poitevinite (CuSO4·H2O): theory against experiment

Formation energy. Calculations give -1.269 eV/atom with r²SCAN+U+rVV10, -1.227 eV/atom with r²SCAN+rVV10, -1.187 eV/atom with DFT-r2SCAN, -1.044 eV/atom with DFT-PBE and -1.276 eV/atom with r²SCAN+U. In the lab it is -1085.8 kJ/mol for CuSO4(H2O), or -1.2504 eV/atom (formation enthalpy).

Static dielectric constant. Calculations give 6.01 with r²SCAN and HSE06. Experiment gives 7 (at 1.6 MHz).

Volume. Calculations give 9.55 Å³/atom with r²SCAN+U+rVV10, 9.85 Å³/atom with DFT-r2SCAN, 9.78 Å³/atom with r²SCAN+U, 9.971 Å³/atom with PBE+D3(BJ), 10.54 Å³/atom with DFT-PBE, 9.828 Å³/atom with SevenNet-l3i5+D3(BJ) (machine-learned potential) and 9.58 Å³/atom with r²SCAN+rVV10. Measurements give 9.69 Å³/atom (100 K, diffraction).